First-principles data

- silicon carbide in P63/mmc, no. 194: LDA CBM effective mass 0.17 m0; vs expt.: SiC (α, P63mc): electron mass 0.6 m_e (averaged effective mass)
- MnFeO3 in R3c, no. 161, P = 12 GPa: PET-OMat-S (machine-learned potential) volume per atom 10.0 Å³ per atom
- PtPd3Ge4 in Pm: RPBE density of states N(E) averaged over approximately E_F ± 0.2 eV 0.290 states/eV per atom
- ordered Sn0.75Si0.25O2 in R-3, no. 148, +3% (10-10) biaxial strain: PET-OMat-S (machine-learned potential) elastic strain energy 21.15 meV/atom, avg. in-plane stress (+ = tension) 9.935 GPa
- Co6Pd in P-3m1, -0.75% biaxial strain in the (0001) plane: PET-OMat-S (machine-learned potential) volume per atom 11.5 Å³ per atom
- Zr2Mo2InTe8 in Imm2, no. 44, (001) biaxial strain, ε_∥ = +1%, ε_⊥ = 0: PBEsol density of states N(E) averaged over approximately E_F ± 0.4 eV 0.377 states/eV per atom, largest single-site spin moment (m_max) 0.001 Bohr magnetons
- Ga4NAs2Sb in Pmm2, no. 25: PET-OMAD-S (machine-learned potential) bulk modulus B 75 GPa
- silica in I41/amd, no. 141, -2.4% strain along [100], no Poisson relaxation: BKS (force field) frequency of the lowest Γ-point optical mode (negative values denote imaginary frequencies) 390.9 cm^-1
- GaAl2SbAs2 in I-4m2, no. 119, P = 2 GPa: PBE (V − V_0)/V_0 -3.161 %
- Ta3WMo4N4 in P4mm: r²SCAN theoretical energy band gap 0.00 eV
- TiVO4 in I-4m2, no. 119, (110) biaxial strain, ε_∥ = +2.4%, ε_⊥ = 0: PET-OMat-S (machine-learned potential) elastic strain energy 14.06 meV/atom, avg. in-plane stress (+ = tension) 7.798 GPa
- HfZrAlN3 in P3m1: PBE heat of formation -1.46 eV atom⁻¹
- vanadium diselenide, two-dimensional (2D) nanosheet: r²SCAN density of states N(E) averaged over approximately E_F ± 0.2 eV 0.807 states/eV per atom
- ZrPtS4 in P2/m, +3% uniaxial strain along [010], other dimensions held: PBE+D3(BJ) hole conductivity effective mass (directional harmonic mean) 0.530 m0, elastic strain energy 8.289 meV/atom, tension-positive uniaxial stress 4.698 GPa
- ordered Ta0.5Nb0.5As0.5P0.5 in Imm2, no. 44, -3.6% (010) biaxial strain: PBE volume per atom 16.1 Å³ per atom
- BiLaO3 in R3c, no. 161: PET-OMat-S (machine-learned potential) volume per atom 17.5 Å³ per atom
- indium in R-3m, no. 166: PET-MAD-S 1.6 (machine-learned potential) volume per atom 26.0 Å³ per atom; vs expt.: In (I4/mmm): volume 25.49 Å³/atom (diffraction)
- HfNbSi2 in Pmmm, no. 47: PBEsol density of states N(E) averaged over approximately E_F ± 0.2 eV 0.545 states/eV per atom, avg. Fermi velocity v_F 5.290 10⁵ m/s
- ZnIr in Pm-3m: PBEsol density of states N(E) averaged over approximately E_F ± 0.2 eV 0.907 states/eV per atom, avg. Fermi velocity v_F 4.635 10⁵ m/s, modulus of rigidity (Hill average) 88.12 GPa, Hill Young's modulus E_H 235.4 GPa, C11 297.8 GPa, C12 208.8 GPa
- rock-salt NbC in Fm-3m, +1.5% biaxial strain in the (001) plane: PET-OMat-S (machine-learned potential) volume per atom 11.7 Å³ per atom; vs expt.: unstrained NbC (Fm-3m): volume 11.16 Å³/atom (diffraction)
- NiAu2AgSn4 in P2/m, no. 10: PBE density of states N(E) averaged over approximately E_F ± 0.2 eV 0.391 states/eV per atom
- ordered In0.5Ga0.5P0.5Sb0.5 in R3m, no. 160, under uniaxial strain of -0.8% in the [0001] direction: WC density of states N(E) averaged over approximately E_F ± 0.2 eV 0.151 states/eV per atom, avg. Fermi velocity v_F 3.674 10⁵ m/s
- Fe6GaSb in P-6m2, no. 187, (0001)-layered antiferromagnetic order: r²SCAN theoretical energy band gap 0.00 eV
- MnFe2Pd3Ni6 in Pmm2: PBEsol magnetic moment 1.21 μB per atom
- K2CoPtF6 in P4/mmm, no. 123: LDA largest single-site spin moment (m_max) 2.475 Bohr magnetons
- MnPd3 in Pm-3m, no. 221, in the unit cell of MnNi3: WC magnetic moment 0.92 μB per atom
- MnCoNi6 in R-3m, no. 166, P = 4 GPa: MEAM (force field) volume per atom 11.0 Å³ per atom
- Si2GeSn in P3m1, +1.5% uniaxial strain along [11-20]: GFN1-xTB (tight binding) volume per atom 24.9 Å³ per atom
- ordered Hf0.5Zr0.5SiO4 in I-4m2, no. 119, +4.5% (001) biaxial strain: SevenNet-l3i5 (machine-learned potential) elastic strain energy 41.91 meV/atom, avg. in-plane stress (+ = tension) 11.97 GPa
- Li2ScTa in Pmm2, no. 25: LDA density of states N(E) averaged over approximately E_F ± 0.2 eV 0.774 states/eV per atom, avg. Fermi velocity v_F 3.128 10⁵ m/s
- strontium peroxide in I4/mmm, no. 139: r²SCAN theoretical min. direct gap 3.483 eV
- Ti2N2ClBr in Pmm2: PBE+D2 (remark: doubtful) CBM effective mass 0.33 m0